{"formula": "W2Ag", "sg": "Fmmm", "case": "(001) surface, 20.8 Å film", "xc": "r2SCAN", "mean NN distance [angstrom]": 2.714, "extent of the slab's atomic coordinates along the surface normal [angstrom]": 18.81, "min. internuclear distance [angstrom]": 2.714}
{"formula": "monoclinic In2SbBi", "sg": "P21/m, No. 11", "case": "(010)-oriented surface, 4.8 Å film", "xc": "PBEsol", "mean NN distance [angstrom]": 3.111, "extent of the slab's atomic coordinates along the surface normal [angstrom]": 2.882, "min. internuclear distance [angstrom]": 3.019}
{"formula": "HfGeO4", "sg": "Pc", "xc": "MACE-MPA-0+D3(BJ) (machine-learned potential)", "heat of formation [eV atom⁻¹]": -2.80}
{"formula": "rutile-type manganese(II) fluoride", "case": "Cr substitutional on Mn, 1 in 8", "xc": "PBE+U", "computed widest gap in the density of states around E_F [eV]": 2.466, "computed energy gap between occupied and unoccupied states [eV]": 2.466, "expt.": "undoped MnF2 (rutile, P42/mnm): band gap 9.0 eV"}
{"formula": "Pt2NiTe3", "case": "(100)-oriented slab, about 8 Å thick (on the ordered crystal's own axes), with S for the outermost Te", "xc": "PBE", "E_vac − E_F [eV]": 4.94}
{"formula": "rhombohedral Y2ScInN4", "sg": "R-3m, No. 166", "xc": "PBEsol", "remark": "doubtful: it includes the strain energy of another functional's geometry", "heat of formation [eV atom⁻¹]": -1.60}
{"formula": "monoclinic HfTiSe2Te2", "sg": "Pm, No. 6", "xc": "rev-vdW-DF2", "cell volume per atom [Å³/atom]": 25.9}
{"formula": "monoclinic In8P3As2Sb3", "sg": "Pm, No. 6", "case": "Pb substitutional on In (next to 2 As, 1 P and 1 Sb), 6.25% Pb", "xc": "LDA", "computed energy gap between occupied and unoccupied states [eV]": 0.000}
{"formula": "AlB2-type YB2", "sg": "P6/mmm", "case": "neutral C interstitial, under -1% of biaxial strain in the (0001) plane, 36-atom cell, Y-rich", "xc": "LDA", "remark": "doubtful: it includes the strain energy of another functional's geometry", "formation enthalpy [eV]": 0.60}
{"formula": "Cs3K9Zn2Se8", "sg": "Cm", "xc": "PBE", "avg. distance from K to its 9 NNs [angstrom]": 3.634, "avg. distance from Cs to its 9 NNs [angstrom]": 3.780}
{"formula": "monoclinic ordered MgI0.75Br1.25", "sg": "Cm, No. 8", "xc": "PET-OMAD-S+D3(BJ) (machine-learned potential)", "polycrystalline shear modulus in the Voigt-Reuss-Hill approximation [GPa]": 13.84, "polycrystalline Young's modulus (Hill) [GPa]": 34.60, "maximum phonon frequency at Γ (simulation cell) [cm^-1]": 293.1, "energy of mixing ΔE_mix (reference states: MgBr2 and MgI2, both in space group P-3m1) [meV atom⁻¹]": 11.35, "Poisson's ratio (Hill)": 0.250}
{"formula": "CsCl-type TaW", "case": "(110)-oriented surface, 9.2 Å film", "xc": "r2SCAN", "remark": "doubtful: it includes the strain energy of another functional's geometry", "surface energy per unit area [J m-2]": 3.05}
{"formula": "β-gallium oxide", "xc": "RPBE", "remark": "doubtful: it includes the strain energy of another functional's geometry", "heat of formation [eV atom⁻¹]": -1.68, "expt.": "formation enthalpy -1080 kJ/mol (298 K)"}
{"formula": "Ni2CuSn", "sg": "Ama2", "case": "(100) surface, 4.2 Å film", "xc": "r2SCAN", "remark": "doubtful: it includes the strain energy of another functional's geometry", "surface energy per unit area [J m-2]": 1.24}
{"formula": "monoclinic ordered NiSi0.25Ge0.75", "sg": "P21/m, No. 11", "xc": "optB86b-vdW", "remark": "doubtful: it includes the strain energy of another functional's geometry", "heat of formation [eV atom⁻¹]": -0.36}
{"formula": "MoAlB MAB phase", "xc": "PET-OMAD-S (machine-learned potential)", "cell volume per atom [Å³/atom]": 11.5, "expt.": "volume 11.61 Å³/atom (diffraction)"}
{"formula": "NbMoS4", "sg": "P-6m2", "xc": "PBE+D3(BJ)", "computed bandgap energy [eV]": 0.00}
{"formula": "MnP-type palladium monosilicide", "sg": "Pnma, No. 62", "case": "Sb substitutional on Si, 1 in 16", "xc": "r2SCAN", "average DOS within approximately ±0.4 eV of the Fermi level [states/eV per atom]": 0.272}
{"formula": "monoclinic Na4Ni2AlGaF14", "sg": "C2/m, No. 12", "xc": "HSE06", "remark": "not the ground state; doubtful: it includes the strain energy of another functional's geometry", "energy of mixing ΔE_mix (reference states: Na2NiAlF7 and Na2NiGaF7, both in space group Imma) [meV atom⁻¹]": -0.111}
{"formula": "trigonal potassium hexafluororhodate(IV)", "sg": "P-3m1, No. 164", "case": "(10-10)-oriented surface, 14.8 Å film", "xc": "PBEsol", "E_vac − E_F [eV]": 5.27}
{"formula": "LiZnN", "sg": "F-43m", "case": "(110) surface, 10.4 Å film", "xc": "HSE06@PBE", "computed bandgap energy [eV]": 1.50, "expt.": "bulk LiZnN (F-43m): band gap 1.98 eV (photoacoustic spectroscopy)"}
{"formula": "cubic dibarium silicide", "sg": "Fm-3m, No. 225", "case": "(111)-oriented surface, 4.6 Å film", "xc": "r2SCAN", "computed bandgap energy [eV]": 0.37}
{"formula": "titanium dioxide-B", "case": "(001)-oriented surface, 12.5 Å film", "xc": "PBEsol", "electron affinity [eV]": 4.41, "expt.": "TiO2 (phase not stated): electron affinity 3.9 eV"}
{"formula": "hexagonal HCdOCl", "sg": "P63mc, No. 186", "case": "(11-20)-oriented surface, 3.7 Å film", "xc": "r2SCAN", "computed lowest direct band-gap energy E_dir [eV]": 4.035}